DFT results

Task: estimate the r2SCAN result for TiVCN (space group R3m).
Answer: enthalpy of formation -1.18 eV per atom

Q: What does r2SCAN give for Y2O2Te (space group I4/mmm)?
A: The mass density is 5.84 g/cc, the energy above the convex hull of competing phases is -108 meV atom⁻¹ and the atomisation energy per atom is 6.49 eV per atom.

Task: estimate the PBE against the same mixture result for PtO (space group P42/mmc) (compare: mixture).
Answer: formation energy from competing phases (GGA-PBE) 155 meV atom⁻¹

Q: What does r2SCAN give for ZrTiNb2 (space group F-43m)?
A: The magnetization M is 0.41 Bohr magnetons per atom.

Q: What does r2SCAN+rVV10 give for LiTlTe (space group F-43m)?
A: The mass density is 6.81 g/cc, the energy above the convex hull of competing phases is 121 meV atom⁻¹ and the atomisation energy per atom is 2.79 eV per atom.

Task: estimate the HSE06 result for alpha-AgVO3 (space group C2/c).
Answer: computed lowest direct bandgap 3.36 eV

Task: estimate the r2SCAN result for LuTc2Si2 (space group I4/mmm).
Answer: enthalpy of formation -0.62 eV per atom

Q: What does r2SCAN+D4 give for Y2O2(CO3) (space group Cmcm)?
A: The mass density is 4.65 g/cc.

Task: estimate the r2SCAN, Reuss's bound at 300 K result for GdY(PO4)2 (space group I-4m2).
Answer: Reuss bulk modulus K_R at 300 K (r2SCAN) 136 GPa

Q: What does isotropic Eliashberg theory in PBEsol give for TiNb2Mo (space group F-43m)?
A: The isotropic Eliashberg T_c is 15.3 K.

Q: What does r2SCAN give for Ni5Be3Si4 (space group R3m)?
A: The enthalpy of formation is -0.46 eV per atom.

Task: estimate the HSE06 result for SrInPbH (space group P3m1).
Answer: computed lowest direct bandgap 0.30 eV

Q: What does r2SCAN give for HfGaAlSi (space group I-4m2)?
A: The computed E_gap is 0.00 eV.

Q: What does r2SCAN give for Li2PtP (space group R3m) (wavelength: 633, thickness: 10)?
A: The CIE 1976 a,b chroma is 14, the total solar absorptance of a smooth, flat surface is 47 %, the luminous transmittance in daylight (10 nm film) is 59 %, the width of the hyperbolic energy window is 0.81 eV and the reflectance contrast between polarisations at 633 nm is 50 points.

Task: estimate the rev-vdW-DF2 result for MgPt2Te6 (space group P-3m1).
Answer: magnetization M 0.00 Bohr magnetons per atom

Q: What does r2SCAN+rVV10, harmonic give for NaSn2(AsO4)3 (space group R-3) (element: Sn)?
A: The one-dimensional root-mean-square displacement of tin at 298 K from dispersion-corrected r2SCAN is 0.076 Å.

Task: estimate the r2SCAN+rVV10 result for Er3CuSiS7 (space group P6_3).
Answer: cell volume per atom 19.3 Å3/atom

Task: estimate the r2SCAN, calibrated result for NaSnO(PO4) (space group C2/c) (element: Sn).
Answer: IS (119Sn) 0.04 mm/s

Task: estimate the r2SCAN+rVV10, an upper bound result for Ge2P2S6 (space group C2/m).
Answer: E_nonpolar − E_polar 0.0 meV atom⁻¹ and polarization switching barrier 0.0 meV atom⁻¹

Q: What does r2SCAN give for LiMoIr6 (space group P4/mmm)?
A: The energy above the convex hull of competing phases is 34 meV atom⁻¹ and the DOS at E_F is 0.71 per eV per atom.

Task: estimate the r2SCAN+rVV10, averaged at 300 K result for CaMg2Bi2 (space group P-3m1).
Answer: mean hole effective mass m_h* 0.28 mₑ
Experimentally, it has a hole mass of 0.46 m_e (single crystal, density-of-states mass from room-temperature Seebeck and Hall data).

Task: estimate the optB86b-vdW result for Lu2SnI2 (space group P-3m1).
Answer: cell volume per atom 33.2 Å3/atom

Q: What does HSE06 give for Y2Th5O13 (space group R3m)?
A: The computed E_gap is 3.94 eV.

Task: estimate the r2SCAN result for Ag2GeMoO6 (space group R3).
Answer: cell volume per atom 12.5 Å3/atom

Task: estimate the PBE result for LiGa2 (space group P6/mmm).
Answer: mass density 4.64 g/cc, energy above the convex hull of competing phases 10 meV atom⁻¹, atomisation energy per atom 2.52 eV per atom and DOS at E_F 0.26 per eV per atom

Q: What does r2SCAN+rVV10 give for BaBiSb2 (space group P4/mmm)?
A: The computed E_gap is 0.00 eV.

Task: estimate the HSE06 result for Cd4B6O12S (space group I-43m).
Answer: computed E_gap 5.07 eV

Task: estimate the r2SCAN+D4 result for ScO(OH) (space group Cmc2_1).
Answer: E_nonpolar − E_polar 44.8 meV atom⁻¹ and polarization switching barrier 44.8 meV atom⁻¹

Q: What does r2SCAN, for one domain at 0 K give for Rb2GeF6 (space group P6_3mc)?
A: The abs(d_33) is 1.1 pC/N.

Task: estimate the r2SCAN+rVV10 result for CsSiTe3 (space group Cc).
Answer: mass density 4.74 g/cc, energy above the convex hull of competing phases -19 meV atom⁻¹ and atomisation energy per atom 3.20 eV per atom
Experiment gives CsSiTe3 (monoclinic) a density of 4.74 g/cm³ (calculated from X-ray cell).

Task: estimate the r2SCAN result for Be4B (space group P4/nmm).
Answer: cell volume per atom 7.8 Å3/atom
As measured, it has a volume of 8.00 Å³/atom (diffraction).

Q: What does r2SCAN give for NbGeSb (space group P4/nmm)?
A: The cell volume per atom is 19.2 Å3/atom.